Calculations on monoclinic TiPtSe₂Te₂ in Cm with r2SCAN+rVV10 yield a ρ of 7.435 g/cm3, an avg. NN distance rNN of 2.546 Å, a unit-cell edge length a of 13.84 Å, a unit-cell parameter b of 3.748 Å, a unit-cell parameter c of 6.311 Å and a β (conventional cell) of 116.5 °.

Calculations on tetragonal Nb₃Fe₂Au in P4/mmm with DFT-PBEsol yield a density of states N(E) averaged over approximately EF ± 0.2 eV of 0.977 states/eV per atom, a spin polarisation in the vicinity of the Fermi level of 8.20 %, a GH of 67.40 GPa, a modulus of elasticity (Hill average) of 183.0 GPa, a C11 of 319.5 GPa and a C12 of 135.2 GPa.

With HSE12s+SOC, we obtain for orthorhombic Al₅PAs₃Sb in Imm2 (in the Ga₅PAs₃Sb lattice) (remark: doubtful) an effective mass of electrons of 0.35 m₀.

With DFT-r2SCAN, we obtain for triclinic C₁₄H₁₂O₈S₄ in P-1 (uniaxial strain ∥ [100]: +3.6%, transverse dimensions constant) (remark: doubtful) an effective mass of electrons of 3.22 m₀.

Calculations on Pd3Au2AgIn2 in R3m with DFT-HSE06 yield a volume per atom of 17 A^3/atom.

With HSE06+D3(BJ), we obtain for triclinic C₄Cl₄S₃ in P-1 a theoretical direct band gap of 3.167 eV.

Calculations on tetragonal Mn₂N in P4₂/mnm with DFT-PBEsol yield a reflectance (589 nm) of 56.82 %, a refractive index at 589 nm of 3.131, an optical extinction coefficient at a wavelength of 589 nm of 3.455, a refractive index at 193 nm of 1.072 and an optical extinction coefficient at a wavelength of 193 nm of 1.549.

With WC, we obtain for monoclinic CaNbVO₆ in Cm (+3% shear, axes [010] and [100]) (remark: doubtful) a directionally averaged hole effective mass (harmonic mean) of 3.468 m₀.

Calculations on trigonal Na₂PtF₆ in P-3m1 with SCAN yield a theoretical direct band gap of 3.048 eV.

With DFT-r2SCAN, we obtain for Cu3Co4Ni5 in Pmm2 (at 5 GPa) a total magnetic moment per atom of 0.9 μB per atom.

Calculations on rhombohedral WAl₅ in R32 (under biaxial strain of +1% in the (10-10) plane) with PET-OMAD-S (machine-learned potential) yield an E_strained − E_unstrained of 3.173 meV/atom and an average in-plane normal stress (+ tensile, − compressive) of 3.402 GPa.

With PBEsol+SOC, we obtain for tetragonal Hf₅Os₄Co in P4/mmm a density of states N(E) averaged over approximately EF ± 0.2 eV of 0.390 states/eV per atom.

Calculations on tetragonal Ba₂Al₂O₅ in P4/mmm with TM yield a directionally averaged hole effective mass (harmonic mean) of 1.033 m₀.

With DFT-PBEsol, we obtain for cubic SnC₂N₄ in Pn-3m a volume per atom of 28 A^3/atom.

Calculations on triclinic C₄₂H₂₄N₁₆O₂ in P-1 with r2SCAN+rVV10 (remark: doubtful: the cell isn't fully relaxed) yield a volume per atom of 10 A^3/atom. As measured, it has a volume of 10.69 Å³/atom (200 K, diffraction).

With DFT-r2SCAN, we obtain for IrGe in Pnma (at 12 GPa) a volume per atom of 15 A^3/atom. As measured, IrGe (Pnma) at ambient pressure has a volume of 15.37 Å³/atom (diffraction).

Calculations on CaBiSeS in R3m with DFT-r2SCAN yield an E_f of -1.1 eV/atom.

With DFT-PBEsol, we obtain for rhombohedral Pb₃Zn₂S₄Se in R3m (in the Pb₃Cd₂S₄Se lattice) a directionally averaged hole effective mass (harmonic mean) of 0.346 m₀.

Calculations on Mg2Zn3S4Te in R3m with DFT-PBEsol (remark: without LO-TO splitting) yield a highest-frequency Γ mode without LO–TO splitting of 384 cm^-1.

Calculations on tetragonal Au₃Pd in I4/mmm (in the Au₃Cu lattice) with EAM (force field) yield a bulk modulus B0 of 204 GPa.

With PET-MAD-S 1.6 (machine-learned potential), we obtain for orthorhombic Ru₆Al₅Sn in Cmmm a GH of 106.1 GPa, a modulus of elasticity (Hill average) of 270.1 GPa, a Poisson's ratio (Voigt–Reuss–Hill average) of 0.273, a longitudinal sound speed in the polycrystalline material of 6.274 km s⁻¹, a transverse wave speed cT in a polycrystalline solid of 3.507 km s⁻¹ and an elastic-constant Debye temperature TD of 484.6 K.

Calculations on tetragonal LiNbPt₂ in P4/mmm (under biaxial strain of -1% in the (001) plane) with DFT-PBEsol (remark: doubtful) yield a mean magnitude of the group velocity on the Fermi surface of 5.819 10⁵ m/s and an E_strained − E_unstrained of 2.068 meV/atom.

Calculations on hexagonal Zr₂AlO in P6₃/mmc with DFT-HSE06 yield a bulk modulus B0 of 153 GPa.

With SOGGA, we obtain for MgV2S4 in Pnnm (on the lattice of MgNb2S4) a theoretical VBM–CBM gap of 0.3 eV.